Crystal	Space group	Case	Method	Computed max. energy gap near EF [eV]	Computed energy separation between the highest filled and lowest empty states [eV]	measured
monoclinic Hf2 Li6 O7	C2/c	substitutional Y on the Hf site, 1 in 4	HSE06 hybrid DFT	5.058	0.000	-
cubic Cd1 In4 O8 Zn1	F-43m	-	HSE06@PBE	2.423	2.423	-
2H-WS2	P63/mmc	substitutional P on the S site, 1 in 16	r²SCAN+rVV10	0.775	0.000	WS2 (layered van der Waals crystal, P63/mmc): band gap = 1.4 eV (300 K, ionic liquid-gated ambipolar transistor transfer curves)
trigonal ordered WS0.5Se1.5	P3m1	neutral vacancy on the Se sublattice (site 3 of 3), 24-atom cell	HSE06@PBE	1.115	1.115	-